DFT results

Be8S7O [Imm2, #44] by SevenNet-0 (machine-learned potential) -> cell volume per atom 13.7 Å^3/atom
YbCdSn [P-62m] by r²SCAN -> cell volume per atom 25.7 Å^3/atom
CuInSe2 [C2] by rVV10 -> cell volume per atom 24.2 Å^3/atom; vs experiment: CuInSe2 (I-42d): volume = 24.26 Å³/atom (diffraction)
Ba2Bi2NiTe2O12 [R-3, #148] by PBEsol -> cell volume per atom 13.4 Å^3/atom